DFT results

Crystal	Space group	Case	Method	Remark	Result	measured
ZnCd₂Te₃	Imm2	(010)-plane biaxial strain: -1%	PET-MAD-S 1.6 (machine-learned potential)	without LO-TO splitting	top zone-centre optical mode 176 cm^-1	-
ordered Mo₀.₂₅W₀.₇₅Se₂	-	free-standing 2D crystal, same cell size and shape as MoW₃S₈	HSEsol	-	electron affinity 3.53 eV	-
TiZrPbSrO₆	Pm	-	SevenNet-l3i5 (machine-learned potential)	-	mean atomic volume 14.1 Å^3/atom	-
Ni₅Lu	P6/mmm	(112̄0)-plane biaxial strain: -2.4%	revPBE	-	density of states within about 0.2 eV of the Fermi energy 1.070 states/eV per atom; spin polarisation near the Fermi level -9.72 %; highest spin magnetic moment among all atomic sites 0.282 μB	-
SnZnO₂	P4mm	-	r²SCAN+D3(BJ)	-	CBM effective mass 0.53 m_e	-
MoSSe	P-3m1	-	PBE+D3(BJ)	-	B0 58 GPa	-
Co₂FeAl	P4/mmm	-	PET-OMat-S (machine-learned potential)	-	VRH shear modulus G 99.05 GPa; polycrystalline Young's modulus (Hill) 251.6 GPa; elastic stiffness coefficient c11 336.5 GPa; elastic stiffness coefficient c12 72.24 GPa; elastic stiffness coefficient c13 139.3 GPa; elastic stiffness coefficient c33 266.2 GPa	-
Tl₃Lu	Pm3̄m	same cell size and shape as LaTl₃	GGA-PBE	-	⟨dNN⟩ 3.465 angstrom; average Lu-site bond length (12 nearest neighbors) 3.465 angstrom	-
MoW₂Si₆	C222	-	PET-OMAD-S (machine-learned potential)	-	B0 211 GPa	-
lead(II) zirconate	P4mm	-	GGA-PBE	doubtful: it includes the strain energy of another functional's geometry	relative energy E_rel (reference: Pm3̄m structure) -35.85 meV/atom	-
barium metaantimonate	P3̄1m	(0001)-plane biaxial strain: +1.2%	PW91	-	lowest zone-center optical phonon frequency (negative if imaginary) 88.46 cm^-1	-
AlGa₅As₆	R3	(0001) in-plane biaxial strain of +3.6%, no out-of-plane cell relaxation	GGA-PBEsol	-	energy difference ΔE with respect to the unstrained lattice 29.58 meV/atom; ⟨σ∥⟩ (tension positive) 5.322 GPa	-
Sn₃MgO₄	P4mm	P = 3 GPa	GGA-PBE	-	lattice parameter a 5.401 angstrom; c lattice constant 4.592 angstrom; mass density 5.510 g cm⁻³; ⟨dNN⟩ 2.084 angstrom; average Mg-site bond length (4 nearest neighbors) 2.000 angstrom	-
α-LiFeO2-type lithium indate	-	-	GGA-PBEsol	without LO-TO splitting	top zone-centre optical mode 544 cm^-1	-
ordered BeI₁.₂₅Br₀.₇₅	P1	-	LDA	doubtful	CBM effective mass 0.46 m_e	-
MoW₆	Fmmm	(010)-plane biaxial strain: +2%	GFN1-xTB (tight binding)	-	energy difference ΔE with respect to the unstrained lattice 18.06 meV/atom; ⟨σ∥⟩ (tension positive) 7.848 GPa	-
W₂CsN₆	Fd3̄m	-	PET-MAD-S 1.6 (machine-learned potential)	-	lowest zone-center optical phonon frequency (negative if imaginary) -313.3 cm^-1	-
Sn₂HgPb₂Te₅	P4mm	-	LDA	-	density of states within about 0.2 eV of the Fermi energy 0.314 states/eV per atom	-
Al₃P₂As	I4̄m2	-	MACE-MPA-0+D3(BJ) (machine-learned potential)	-	mean atomic volume 20.9 Å^3/atom	-
SnPbO2	Cm	-	LDA	doubtful	theoretical electronic band gap 1.16 eV	-
Mg2GeSiN4	P21	-	GGA-PBEsol	-	orientationally averaged effective hole mass (harmonic average) 1.592 m_e	-
NiCo₃Si₈	Pm3̄m	-	revPBE	doubtful: it includes the strain energy of another functional's geometry	formation energy from the elements -0.40 eV/atom	-
TiCo	Pm3̄m	-	GGA-PBEsol	doubtful	spin polarisation near the Fermi level 16.32 %; VRH shear modulus G 52.61 GPa; polycrystalline Young's modulus (Hill) 143.6 GPa; elastic stiffness coefficient c11 228.0 GPa; ν (Hill average) 0.364; speed of sound (longitudinal, polycrystalline) 5.936 km/s	shear modulus 54 GPa, Young's modulus 143 GPa, C11 203 GPa (rectangular parallelepiped resonance)
MoCo	R3̄m	-	GGA-PBE	not the ground state	theoretical electronic band gap 0.00 eV	-
lead disulfide	P4₂/nmc	-	PBE+D3(BJ)	-	mean atomic volume 25.8 Å^3/atom	-
MnLiNa₂F₆	Fm3̄m	-	GGA-PBEsol	-	density of states within about 0.2 eV of the Fermi energy 0.424 states/eV per atom; spin polarisation near the Fermi level 100 %; highest spin magnetic moment among all atomic sites 3.625 μB	-
zinc-blende InAs	F-43m	-2% uniaxial strain along [001]	PBE+D3	-	theoretical electronic band gap 0.00 eV	unstrained InAs (cubic, F-43m): band gap 0.36 eV (300 K)
Mg₂SrCO	P3m1	-	SCAN	-	theoretical electronic band gap 0.00 eV	-
WVZr	Imma	(001)-plane biaxial strain: -1.5%	r²SCAN	-	density of states within about 0.2 eV of the Fermi energy 1.119 states/eV per atom	-
TaNbAsP	Pmm2	+0.75% biaxial strain in the (001) plane	MACE-MPA-0 (machine-learned potential)	-	mean atomic volume 16.7 Å^3/atom	-
CdHgZn2S4	P3m1	+3% biaxial strain in the (0001) plane	r²SCAN	-	mean atomic volume 23.4 Å^3/atom	-
PbGe₅C₆	P3m1	-	r²SCAN+D3(BJ)	-	CBM effective mass 0.40 m_e	-